Calculated properties

MS0 gives Heusler FeCo2Ge a net moment of 1.50 μB/atom. In the lab, it shows a saturation moment per atom of 1.385 μB (full-Heusler).
DFT-r2SCAN predicts that the Ti-Nb-V-Zn compound Ti6Nb2VZn3 [Cmmm] ((001)-plane biaxial strain: -1.2%) has a density of states within about 0.4 eV of the Fermi level of 1.237 states/eV per atom, an energy relative to the unstrained cell of 1.861 meV/atom and a mean in-plane stress, positive in tension of -1.808 GPa.
rev-vdW-DF2 gives LaPt2Ge2 (lanthanum platinum germanide) [I4/mmm] (remark: without LO-TO splitting) a top optical phonon of 217 cm-1.
DFT-PBEsol predicts that the V-Co-Pd compound V6CoPd [Pm-3] has a bulk modulus of 222 GPa.
EAM (force field) predicts that the Ti-Ag compound Ti3Ag [Pm-3n] (-3% biaxial strain parallel to (001), zero out-of-plane strain) has a lowest optical phonon at the zone centre (negative if imaginary) of 70.44 cm⁻¹.
DFT-r2SCAN gives RbNaAuSb (rubidium sodium gold antimonide) [Ama2] (remark: doubtful) a mean electron mass of 0.37 m_e.
TASK gives Li9NTe3 [Pm-3m] a computed band gap of 3.18 eV.
DFT-PBEsol predicts that K2AlH5 (potassium aluminum hydride) [P4/mmm] has an elastic Debye temperature of 430.1 K.
DFT-r2SCAN gives wolframite NiWO4 ((001)-plane biaxial strain: -1%) (remark: not the ground state) a volume of 10.5 Å³/atom. As measured, unstrained NiWO4 (P2/c) has a volume of 10.65 Å³/atom (diffraction).
PET-OMat-S (machine-learned potential) predicts that the Nb-Ru-Al compound NbRu3Al2 [Cmmm] has a shear modulus (Hill average) of 104.1 GPa, a Young's modulus (Hill average) of 268.4 GPa, a Poisson's ratio (Hill average) of 0.289, a longitudinal speed of sound in a polycrystal of 6.385 km/s, a transverse speed of sound in a polycrystal of 3.475 km/s and an elastic Debye temperature of 473.8 K.
PET-MAD-S 1.6 (machine-learned potential) predicts that BaCa2I5Br [Cm] has a volume of 44.3 Å³/atom.
HISS gives BaMgGa3 [I-4m2] an elastic constant C33 of 86.62 GPa, an elastic constant C44 of 49.37 GPa, a Poisson's ratio (Hill average) of 0.185, a longitudinal speed of sound in a polycrystal of 4.335 km/s, a transverse speed of sound in a polycrystal of 2.696 km/s and an elastic Debye temperature of 308.3 K.
DFT-PBEsol gives Ga2B2P3Sb [R3m] an energy of formation of -0.09 eV/atom.
Stillinger-Weber (force field) predicts that Hg2Zn3S3Te2 [R3m] has a bulk modulus of 83 GPa.
HLE17 predicts that Zn5S4Se [I-4] has a mean electron mass of 0.22 m_e.
DFT-r2SCAN gives Pb3CdSTe3 [Amm2] an energy of formation of -0.52 eV/atom.
BLYP gives In4Bi3P (indium bismuth phosphide) [P-43m] an energy of formation of -0.11 eV/atom.
HSE12 predicts that BeCdSe2 (beryllium cadmium selenide) [Cm] (at 0.5 gigapascals) has a computed band gap of 2.80 eV.
GAM gives zinc-blende HgSe [F-43m] a computed band gap of 0.00 eV. Experimentally, it has a band gap of 0.0 eV (zero-gap material).
DFT (LDA) gives Cs2NaInI4 (cesium sodium indium iodide) [P2/m] a mean electron mass of 0.53 m_e.
SevenNet-0 (machine-learned potential) gives Ag3VS2Se2 [Cmm2] a lowest optical phonon at the zone centre (negative if imaginary) of 24.23 cm⁻¹.
r2SCAN+D3(BJ) gives Zr3Ti3Ge2As [P-62m] ((0001)-plane biaxial strain: +2%) a computed band gap of 0.00 eV.
DFT (LDA) predicts that VRhSb [F-43m] (at 5 GPa) has a volume of 17.2 Å³/atom.
PET-OMat-S (machine-learned potential) predicts that the Mo-Rh-Ag compound Mo6RhAg [Pm-3] has a shear modulus (Hill average) of 63.65 GPa, a Young's modulus (Hill average) of 174.3 GPa, an elastic constant C11 of 366.1 GPa, an elastic constant C12 of 151.4 GPa, an elastic constant C44 of 44.22 GPa and a Poisson's ratio (Hill average) of 0.370.